| formula | symmetry | lab value | method | remark | volume per atom [Å³ per atom] |
|---|---|---|---|---|---|
| CrCoPt2 | I4/mmm | CrCoPt2 (P4/mmm): volume = 13.66 Å³/atom (diffraction) | SevenNet-0 (machine-learned potential) | not the ground state | 13.8 |
| Ti4Ag7Au | I4mm | - | PET-OMat-S (machine-learned potential) | - | 17.6 |
| Cr2AsPS8 | No. 8 | - | LDA | - | 19.0 |
| CuSnZnMnSe4 | C2 | - | SevenNet-0 (machine-learned potential) | - | 25.6 |
| intermetallic CoNi2Al4 | No. 12 | - | GGA-PBEsol | - | 12.2 |
| HgZnSTe | Cm | - | r²SCAN | - | 27.0 |
| CuAgGeS3 | No. 1 | - | GGA-PBEsol | - | 19.7 |
| Ba3Al2O6 (barium aluminum oxide) | No. 139 | - | GGA-PBEsol | - | 14.5 |
| intermetallic RuCoZn6 | No. 25 | - | MACE-MPA-0 (machine-learned potential) | - | 13.5 |
| ZrTa2NbN4 (zirconium tantalum niobium nitride) | No. 99 | - | r²SCAN | - | 11.0 |
| KRbAl2As2O | No. 2 | - | r²SCAN | - | 23.4 |
| CoPt2Ni | R-3m | - | GGA-PBEsol | - | 13.0 |
| RbCdBiBr2Cl4 | C2 | - | GGA-PBEsol | - | 34.2 |
| TiF2 | Fm-3m | volume = 11.42 Å³/atom (diffraction) | SevenNet-0 (machine-learned potential) | - | 11.7 |
| SrHOI | P63mc | - | MACE-MPA-0 (machine-learned potential) | - | 23.4 |
| ZrTiS2Se2 | No. 12 | - | r2SCAN+D3(BJ) | - | 22.1 |
| Y3MnAl3Si2 (yttrium manganese aluminum silicide) | No. 189 | - | GGA-PBEsol | not the ground state | 18.7 |
| intermetallic Ir4AgRh2 | No. 38 | - | GGA-PBEsol | - | 14.2 |
| intermetallic TiPd | No. 123 | TiPd (Pm-3m): volume = 16.08 Å³/atom (diffraction) | MACE-MPA-0 (machine-learned potential) | - | 15.7 |
| Sn4Se4S | Cm | - | r²SCAN | - | 27.0 |
| intermetallic Mg2ScSn3 | No. 65 | - | PET-OMat-S (machine-learned potential) | - | 23.3 |
| ZrPt2S2Se4 | Cm | - | r2SCAN+D3(BJ) | - | 21.9 |
| ZnCd4Se2Te3 | Cm | - | PET-OMat-S (machine-learned potential) | - | 32.2 |
| intermetallic Pd2Sn3 | No. 194 | - | PET-OMat-S (machine-learned potential) | - | 22.2 |
| RbInBiH (rubidium indium bismuth hydride) | No. 156 | - | MACE-MPA-0 (machine-learned potential) | - | 32.1 |
| intermetallic GdCd2 | No. 191 | - | GGA-PBEsol | - | 23.6 |
| Mg2Cd4SSe5 | No. 1 | - | SevenNet-0 (machine-learned potential) | - | 28.3 |
| La4CoNi3O10 | P-1 | - | MACE-MPA-0 (machine-learned potential) | - | 13.4 |
| intermetallic Mg3Rh2Zn4 | No. 12 | - | SevenNet-l3i5 (machine-learned potential) | - | 15.4 |
| Ti2CoNiGe2 (titanium cobalt nickel germanide) | No. 26 | - | HSE | - | 13.5 |
| intermetallic Ba2MgBi2 | No. 36 | - | HSE | - | 40.4 |
| FeSi4As4 | No. 1 | - | GGA-PBEsol | - | 17.6 |